* tetragonal barium molybdate, uniaxial strain ε = -3% along [100]: r2SCAN volume 17 Å³/atom [experiment: unstrained BaMoO4 (I41/a): volume = 16.67 Å³/atom (298 K, diffraction)]
* Ag2BiGaSe4 (P-1, no. 2), C2/m atomic arrangement: r2SCAN volume 23 Å³/atom
* Fe2MnPt (Fm-3m): HSE06 volume 14 Å³/atom
* MnFe5In4 (P4/mmm): PBEsol volume 15 Å³/atom
* ZrSe (P63/mmc, no. 194): r2SCAN volume 20 Å³/atom
* Co3Al2 (P4/mmm, no. 123), +0.5% equibiaxial strain in (001): PBEsol volume 11 Å³/atom
* V2GaC (P63/mmc), +2% biaxial strain in the (0001) plane: HSE06 volume 12 Å³/atom
* La2CrRu3P4 (P-4m2, no. 115): PET-OMat-S (machine-learned potential) volume 17 Å³/atom
* Ir5Pt (P4/mmm, no. 123): PBEsol volume 14 Å³/atom
* EuAgTeF (P4/nmm): HSE06 volume 23 Å³/atom
* Ge5STe4 (R-3m, no. 166): r2SCAN volume 25 Å³/atom
* Ag2PbSiO4 (I-4, no. 82), under an applied pressure of 8 GPa: HSE06 volume 14 Å³/atom